Calculated properties

According to r2SCANh, triclinic HfTi8Si15O48 (space group P1) has a calculated VBM–CBM gap of 4.68 eV.

According to G0W0 with spin-orbit coupling, monoclinic ordered In0.25Ga0.75BO3 (space group C2/c) has a calculated VBM–CBM gap of 5.86 eV.

At the DFT-HSE06 level, Ti7Ge16O45(TeO3) (space group P1) shows a calculated VBM–CBM gap of 3.65 eV.

At the DFT-HSE06 level, tetragonal Cu2BeHfTe4 (space group I-4) (non-spin-polarized) shows a calculated VBM–CBM gap of 1.63 eV.

At the DFT-HSE06 level, cubic Ba3Hf2Nb2O12 (space group Pn-3m) shows a calculated VBM–CBM gap of 3.99 eV.

At the r2SCAN+rVV10 level, tetragonal ordered Hg0.5Cd0.5S (space group I-42d) shows a calculated VBM–CBM gap of 0.62 eV.

According to DFT-HSE06, trigonal HfZr2Al12C12 (space group P-31m) has a calculated VBM–CBM gap of 0.33 eV.

According to DFT-HSE06, tetragonal LuBiO4 (space group P4/nbm) has a calculated VBM–CBM gap of 2.13 eV.

At the HSE06+D3 level, Ba2Sr2Cu2MgScO5TeSeF (space group P4/nmm) shows a calculated VBM–CBM gap of 2.47 eV.

At the DFT-HSE06 level, V2O5 (space group C2/m) shows a calculated VBM–CBM gap of 3.16 eV. Experimentally, V2O5 (Pmmn) has a band gap of 2.34 eV.

According to DFT-r2SCAN, NbO2 (space group I41/a) has a calculated VBM–CBM gap of 0.51 eV. Experimentally, NbO2 (distorted rutile, body-centred tetragonal, I41/a) has a band gap of 0.88 eV (film, resistance versus temperature).

According to r2SCAN+rVV10, orthorhombic Sr3Rh3Zn (space group Cmcm) has a calculated VBM–CBM gap of 0.00 eV.

At the DFT-HSE06 level, monoclinic Li2HoYTe4 (space group P2/m) (remark: 4f levels left out) shows a calculated VBM–CBM gap of 1.03 eV.

At the DFT-HSE06 level, cubic SrGeO3 shows a calculated VBM–CBM gap of 1.97 eV. In experiments on it, the band gap is 2.7 eV (cubic perovskite).

At the DFT-HSE06 level, tetragonal ordered In0.8Al0.2As (space group I-4m2) shows a calculated VBM–CBM gap of 0.74 eV.

According to DFT-HSE06, rhombohedral CsGdO2 (space group R-3m) has a calculated VBM–CBM gap of 3.95 eV.

At the DFT-HSE06 level, triclinic MoSi7Se8S8 (space group P1) shows a calculated VBM–CBM gap of 1.70 eV.

At the DFT-HSE06 level, tetragonal Li2Ru4Ga3 (space group I4/mmm) shows a calculated VBM–CBM gap of 0.00 eV.

According to HSE06+D3, HgZnGeS4 (space group I-4) has a calculated VBM–CBM gap of 2.59 eV.

According to DFT-HSE06, trigonal LiY6Al3Se14 (space group P3) has a calculated VBM–CBM gap of 2.70 eV.

According to DFT-HSE06, TlCuO2 (space group Cmcm) has a calculated VBM–CBM gap of 1.27 eV.

According to G0W0 with spin-orbit coupling, monoclinic CaHg3Cd3O6(OH)Cl (space group C2/m) has a calculated VBM–CBM gap of 2.52 eV.

At the r2SCAN+rVV10 level, orthorhombic Y2Se3 (space group Immm) shows a calculated VBM–CBM gap of 1.64 eV.

According to DD-r2SCANH with spin-orbit coupling, hexagonal BaTa2O6 (space group P6_3/mcm) has a calculated VBM–CBM gap of 7.13 eV. In experiments on BaTa2O6 (orthorhombic), the band gap is 4.1 eV.